1. PdAu<sub>2</sub>O<sub>4</sub> (palladium gold oxide) [I4<sub>1</sub>/a, tetragonal]: r²SCAN+rVV10 compression modulus 50 GPa
2. K<sub>3</sub>FeO<sub>4</sub> (potassium iron oxide) [Fmm2, orthorhombic]: r²SCAN+U cell volume per atom 17 Å3/atom [expt.: K3FeO4 (Pnma): volume 17.15 Å³/atom (diffraction)]
3. Sr(ClO<sub>3</sub>)<sub>2</sub> [Fdd2, orthorhombic]: r²SCAN+rVV10 net magnetization 0.0 μ_B/atom
4. NaLaCoO<sub>3</sub> (sodium lanthanum cobalt oxide) [P4/mmm, tetragonal]: r²SCAN+U heat of formation -2.3 eV atom⁻¹
5. MnVBr<sub>6</sub> (manganese vanadium bromide) [C2, monoclinic]: r²SCAN+U+rVV10 density 4.36 g/cm³
6. KFePdF6 [P4mm]: r²SCAN+U cell volume per atom 15 Å3/atom
7. U<sub>5</sub>N<sub>4</sub>S [R-3m, rhombohedral]: r2SCAN meta-GGA (remark: the magnetic order is undecided) net magnetization 0.2 μ_B/atom
8. intermetallic LuAuAl [Pnma, orthorhombic]: r2SCAN meta-GGA elastic shear modulus 51 GPa, Young's modulus 132 GPa